ordered Rb0.5K0.5Br (Fm-3m, No. 225) was studied in r2SCAN, where its static permittivity equals 8.

the Ag-In-Ga compound AgIn2Ga (Cm, No. 8) was studied in PET-OMAD-S (machine-learned potential), where its shear modulus (Hill average) equals 10.68 GPa, its Young's modulus (Hill average) equals 30.10 GPa, its Poisson's ratio (Hill average) equals 0.409, its longitudinal speed of sound in a polycrystal equals 2.948 km/s, its transverse speed of sound in a polycrystal equals 1.155 km/s and its elastic Debye temperature equals 141.0 K.

Within r2SCAN+SOC, Tl2CdZnF6 (P4/mmm) (+2.4% biaxial strain in the (001) plane) is found to have an energy relative to the unstrained cell of 7.172 meV/atom and a mean in-plane stress, positive in tension of 2.931 GPa.

Within HSE06, the Co-Au compound CoAu3 (R-3m, No. 166) is found to have a density of states within about 0.2 eV of the Fermi level of 0.278 states/eV per atom, a spin polarisation near the Fermi level of -12.11 % and a largest spin moment on one atom of 1.998 μB.

Within r2SCAN, the cobalt nickel germanide Co2NiGe2 (R3m, No. 160) (remark: without LO-TO splitting) is found to have a top optical phonon of 280 cm-1.

ordered Cs0.5Rb0.5Br (P-3m1, No. 164) (2/2 superlattice) was studied in r2SCAN, where its mean electronic relative permittivity equals 2.445, its long-wavelength refractive index (mean over directions) equals 1.564 and its birefringence (extraordinary less ordinary index) equals 0.031.

YSF (P-6m2) was studied in LDA, where its volume equals 16 Å³/atom. In the lab, YSF (P63/mmc) shows a volume of 19.75 Å³/atom (diffraction).

Within r2SCAN, the Ca-Mg-Zn-Al compound CaMgZn2Al (I-4m2, No. 119) (+0.75% (001) biaxial strain) is found to have a volume of 21 Å³/atom.

RbBrF2 (R-3m) was studied in HSE06, where its theoretical smallest direct gap equals 4.705 eV.

ordered Mg0.5Hg0.25Zn0.25Se (P-4m2, No. 115) was studied in BEEF-vdW, where its elastic Debye temperature equals 204.8 K.

Within WC, hafnium indium carbide MAX phase (P63/mmc, No. 194) (at 8 gigapascals) is found to have a density of states within about 0.2 eV of the Fermi level of 0.245 states/eV per atom.

BiSbSSe2 (C2/m, No. 12) was studied in r2SCAN+rVV10, where its volume equals 27 Å³/atom.

the zirconium hafnium boride ZrHf2B6 (P6/mmm, No. 191) was studied in r2SCAN+D3(BJ)-ATM, where its volume equals 10 Å³/atom.

ordered Nb0.5Ta0.5SiC2 (P3m1, No. 156) (-2.4% [11-20] uniaxial strain, lateral dimensions fixed) was studied in PBEsol (remark: without LO-TO splitting), where its top optical phonon equals 747 cm-1.

W3NbMo2Ru3Ni3 (P-1, No. 2) was studied in LDA, where its theoretical band gap equals 0.0 eV.

the rubidium sodium copper oxide RbNa2CuO2 (I4mm, No. 107) (constrained to the KNa2CuO2 lattice) was studied in HSE06, where its theoretical band gap equals 3.4 eV.

dhcp palladium (P63/mmc, No. 194) was studied in LAK, where its density of states within about 0.2 eV of the Fermi level equals 2.302 states/eV per atom and its mean Fermi velocity equals 2.133 10⁵ m/s.

the mercury nitride HgN2 (C2/m, No. 12) was studied in RPA@r2SCAN, where its energy of formation equals 0.1 eV/atom.

Si4CGe3 (P-4m2) was studied in PET-OMat-S (machine-learned potential), where its lowest optical phonon at the zone centre (negative if imaginary) equals 85.15 cm⁻¹.

Within r2SCAN, the nickel aluminum phosphide NiAlP (F-43m, No. 216) is found to have a lattice constant a of 5.431 Å, a density of 4.838 g/cm³ and a mean distance to the nearest neighbour of 2.352 Å.

ordered Mg0.75Cd0.25O (Pmmm, No. 47) was studied in PET-OMAD-S (machine-learned potential), where its bulk modulus equals 153 GPa.

Within PBEsol, the sodium gold iodide Na3AuI2 (I4/mmm, No. 139) is found to have an elastic Debye temperature of 145.2 K.

tantalum diphosphide (Immm, No. 71) was studied in WC, where its volume equals 16 Å³/atom.

Within PET-OMat-S (machine-learned potential), the Ir-Al-Cu compound IrAlCu2 (P4mm, No. 99) is found to have an energy of formation of -0.3 eV/atom.